ordered Sn0.5Si0.5F3 in P1, No. 1
functional: GGA-PBEsol
mean atomic volume: 14 A^3/atom

SrLaAu4 in Imm2, No. 44
functional: anisotropic Eliashberg theory in PBEsol
superconducting transition temperature from anisotropic Eliashberg theory: 0.4 K

ThCo2B2C in I4/mmm, No. 139
functional: GGA-PBEsol
logarithmic average phonon frequency ω_log: 22.6 meV
twice the first moment of the Eliashberg function α²F(ω): 361 meV²

SiBr2 in Cmcm, No. 63
functional: r2SCAN+D4
mean atomic volume: 34 A^3/atom
observed: SiBr2 (C2/c): volume = 34.42 Å³/atom (250 K, diffraction)